Computed values

Cu2AlBSe4 (I-4) by r²SCAN (remark: signs depend on the cell's orientation) => r51^el 0.76 pm/V, r13^el 0.76 pm/V, r41^el 0.17 pm/V, r63^el 0.17 pm/V
rutile RuO₂ by r²SCAN (remark: without LO-TO splitting) => highest-frequency Γ mode without LO–TO splitting 707 cm⁻¹ [expt.: highest zone-centre phonon 716 cm⁻¹ (rutile, single crystal, B2g, highest of Raman-active modes only, Raman scattering)]
Ag₂InAlTe₄ (#82) by r²SCAN => Fröhlich polaron binding energy Ep (hole) 9 meV, large-polaron binding energy for electrons 5 meV
RbSbB₂O₆ (#9) by r²SCAN (remark: signs depend on the cell's orientation) => r11^el 0.17 pm/V, r23^el 0.31 pm/V, r13^el -0.14 pm/V, r31^el 0.00 pm/V, r42^el 0.30 pm/V, r51^el -0.15 pm/V
η-AuSn₄ (#68) by PBEsol+SOC => maximum phonon energy 18 meV
LaCo3O6 (C2/m) by r2SCAN+U => highest polar longitudinal optical phonon frequency 700 cm⁻¹
TlErP₂Se₆ (#4) by r2SCAN+rVV10 and r2SCAN => C46 1.1 GPa
defect chalcopyrite CdAl₂S₄, holes in the valence band by r2SCAN+SOC => Seebeck coefficient at room temperature and a carrier concentration of 1e+18 cm⁻³ 766 uV/K, Seebeck coefficient at room temperature and a carrier concentration of 1e+19 cm⁻³ 568 uV/K, Seebeck coefficient at room temperature and a carrier concentration of 1e+20 cm⁻³ 371 uV/K, Seebeck coefficient at room temperature and a carrier concentration of 1e+21 cm⁻³ 183 uV/K
Ba3SmInS6 (R-3c) by r2SCAN+rVV10 and r2SCAN => wavenumber of the most intense infrared band 178 cm⁻¹, intensity of the strongest infrared line 1594 km/mol, total IR intensity 4715 km/mol, highest polar longitudinal optical phonon frequency 305 cm⁻¹
GeAsSe (#52), negative charge carriers (e⁻) by HSE06+SOC => Seebeck coefficient at 600 K and a carrier concentration of 1e+18 cm⁻³ -646 uV/K, Seebeck coefficient at 600 K and a carrier concentration of 1e+19 cm⁻³ -448 uV/K, Seebeck coefficient at 600 K and a carrier concentration of 1e+20 cm⁻³ -257 uV/K, Seebeck coefficient at 600 K and a carrier concentration of 1e+21 cm⁻³ -90 uV/K
trigonal NaLiSO₄ by HSE => electronic dielectric constant 2.21, index of refraction (n) 1.49, birefringence 0.007, sub-bandgap reflectance 0.038, electronic polarisability 5.62 Å³ per formula unit [expt.: refractive index 1.495 (powder, at 589 nm, along c, grain immersion in white light)]
BaGa₂O₄ (#9), negative charge carriers (e⁻) by r2SCAN+SOC => Seebeck coefficient at 900 K and a carrier concentration of 1e+18 cm⁻³ -518 uV/K, Seebeck coefficient at 900 K and a carrier concentration of 1e+19 cm⁻³ -321 uV/K, Seebeck coefficient at 900 K and a carrier concentration of 1e+20 cm⁻³ -143 uV/K
ZrSe₃ (#11), negative charge carriers (e⁻) by HSE06+SOC => maximum S²σ/τ at room temperature 22 ×10¹⁰ W/(m K² s), maximum S²σ/τ at 600 K 56 ×10¹⁰ W/(m K² s), maximum S²σ/τ at 900 K 110 ×10¹⁰ W/(m K² s)
Ba₂ZrGeO₆ (#225), negative charge carriers (e⁻) by HSE06+SOC => Seebeck coefficient at 600 K and a carrier concentration of 1e+18 cm⁻³ -668 uV/K, Seebeck coefficient at 600 K and a carrier concentration of 1e+19 cm⁻³ -471 uV/K, Seebeck coefficient at 600 K and a carrier concentration of 1e+20 cm⁻³ -282 uV/K, Seebeck coefficient at 600 K and a carrier concentration of 1e+21 cm⁻³ -128 uV/K
CrSiS3 (R-3) by HSE => electronic dielectric constant 6.86, index of refraction (n) 2.62, birefringence 0.637, sub-bandgap reflectance 0.200, electronic polarisability 14.9 Å³ per formula unit
CsAuSe₃ (#15) by r2SCAN+rVV10 => calculated band gap Eg 1.24 eV